Simulation summary

In2Al3P4As (Imm2), Si substituting for P (next to 2 Al and 2 In), 25% Si by GGA-PBEsol → lattice constant a 3.915 Å, b 20.39 Å, c 5.806 Å, average distance from the dopant site to its 4 nearest neighbors 2.560 Å, lattice volume change on a per-atom basis 1.992 %
tetragonal ZrN (I4/mmm, tetragonal), W at the Zr position, -0.75% biaxial strain in the (001) plane, 1/16 doping by GGA-PBE → lattice constant a 3.224 Å, c 4.583 Å, average distance from the dopant site to its 6 nearest neighbors 2.274 Å, lattice volume change on a per-atom basis -0.631 %
Li4Zn4As3P (P-43m), Al substituting for Zn, 1 in 8 by GGA-PBEsol → lattice constant a 5.850 Å, average distance from the dopant site to its 4 nearest neighbors 2.510 Å, lattice volume change on a per-atom basis 1.108 %
orthorhombic Cs₅Cl₃Br₂ (Cmmm, orthorhombic) by GGA-PBEsol → lattice constant a 5.875 Å, b 29.26 Å, c 4.146 Å
BiAuO3 (Ama2), N substituting for O (1-fold site), 8.33% N by GGA-PBEsol → lattice constant a 5.667 Å, b 13.29 Å, c 3.936 Å, lattice volume change on a per-atom basis -0.154 %
orthorhombic Ca₃GeS (Pnma, orthorhombic), N at the S position, 12.5% N substitution by r²SCAN → lattice constant a 7.582 Å, b 10.16 Å, c 7.033 Å, average distance from the dopant site to its 6 nearest neighbors 2.473 Å, lattice volume change on a per-atom basis -2.368 %
orthorhombic ZrHf₃O₈ (Pmmm, orthorhombic) by GGA-PBEsol → lattice constant a 3.209 Å, b 6.815 Å, c 6.822 Å
rhombohedral Ca₂Ir₃O₈ (R3̄m, rhombohedral) by GGA-PBEsol → lattice constant a 6.253 Å, c 14.82 Å, D_calc 7.791 g/cm3, mean nearest-neighbour (NN) spacing 2.047 Å, average distance between Ca and its 6 nearest neighbours 2.346 Å
orthorhombic Ge₂SSe (Pmn2₁, orthorhombic) by rev-vdW-DF2 → lattice constant a 3.789 Å, b 10.81 Å, c 4.349 Å
InSn (Pm-3m), Ge substituting for In, 1 in 16 by GGA-PBEsol → lattice constant a 3.722 Å, average distance from the dopant site to its 8 nearest neighbors 3.039 Å, lattice volume change on a per-atom basis -0.946 %
rhombohedral LaYAl₂O₆ (R32, rhombohedral), Hf at the La position, on 1 of 4 sublattice sites by GGA-PBE → lattice constant a 5.333 Å, c 12.94 Å, average distance from the dopant site to its 3 nearest neighbors 2.170 Å, lattice volume change on a per-atom basis -1.544 %
Hf3ZrS8 (P2/m) by PBE+D3(BJ) → lattice constant a 8.494 Å, b 3.613 Å, c 8.498 Å, D_calc 5.643 g/cm3, mean nearest-neighbour (NN) spacing 2.541 Å, ∠(a, c) of the conventional cell 94.85 deg
monoclinic Cu₃Al (P2₁/m, monoclinic) by GGA-PBEsol → lattice constant a 4.254 Å, b 2.729 Å, c 8.623 Å
YCu (Pm-3m), Ga substituting for Cu, 1 in 16 by GGA-PBEsol → lattice constant a 3.433 Å, average distance from the dopant site to its 8 nearest neighbors 3.014 Å, lattice volume change on a per-atom basis 0.613 %
trigonal Mg₂ZnO₃ (P3̄m1, trigonal), Li at the Zn position, on 1 of 9 sublattice sites by r²SCAN → lattice constant a 2.983 Å, c 7.305 Å, average distance from the dopant site to its 6 nearest neighbors 2.160 Å, lattice volume change on a per-atom basis -0.554 %
orthorhombic LaMnSi₂ (Cmcm, orthorhombic) by GGA-PBE → lattice constant a 4.159 Å, b 17.73 Å, c 4.026 Å, D_calc 5.594 g/cm3, mean nearest-neighbour (NN) spacing 2.565 Å, separation of the closest pair of atoms 2.372 Å [measured: a = 4.191, b = 17.68, c = 4.073 Å (powder X-ray diffraction, on the paper's own axes)]
tetragonal V₂AlO₄ (I4₁/amd, tetragonal), Mo at the vanadium position, on 1 of 8 sublattice sites by GGA-PBE → lattice constant a 5.859 Å, c 8.322 Å, average distance from the dopant site to its 6 nearest neighbors 2.142 Å, lattice volume change on a per-atom basis 0.596 %
rhombohedral Sn₂SbCl (R3̄m, rhombohedral), O at the Cl position, on 1 of 7 sublattice sites by GGA-PBE → lattice constant a 4.460 Å, c 21.49 Å, average distance from the dopant site to its 6 nearest neighbors 2.941 Å, lattice volume change on a per-atom basis 0.254 %
orthorhombic Ni₂GeSi (Pmn2₁, orthorhombic) by GGA-PBEsol → lattice constant a 3.376 Å, b 5.254 Å, c 5.636 Å, D_calc 7.246 g/cm3, mean nearest-neighbour (NN) spacing 2.296 Å, separation of the closest pair of atoms 2.258 Å
trigonal FeCoNi (P3m1, trigonal), Zn at the Co position, 11.1% Zn substitution by GGA-PBEsol → lattice constant a 2.466 Å, c 6.102 Å, average distance from the dopant site to its 12 nearest neighbors 2.506 Å, lattice volume change on a per-atom basis 1.006 %
Nowotny–Juza LiZnN, Hg at the Li position, on 1 of 16 sublattice sites by GGA-PBE → lattice constant a 5.002 Å, average distance from the dopant site to its 4 nearest neighbors 2.411 Å, lattice volume change on a per-atom basis 4.745 %
cubic MnTe₂ (Pa3̄, cubic) by GGA-PBEsol → lattice constant a 6.276 Å, D_calc 8.333 g/cm3, mean nearest-neighbour (NN) spacing 2.587 Å, separation of the closest pair of atoms 2.587 Å
trigonal In₂GaAs₃ (P3m1, trigonal), Cd at the In position (site 1 of 2), on 1 of 8 sublattice sites by GGA-PBE → lattice constant a 4.256 Å, c 10.53 Å, average distance from the dopant site to its 4 nearest neighbors 2.639 Å, lattice volume change on a per-atom basis -0.386 %
trigonal Ta₂CrV₂N₅ (P3m1, trigonal) by GGA-PBEsol → lattice constant a 2.815 Å, c 13.51 Å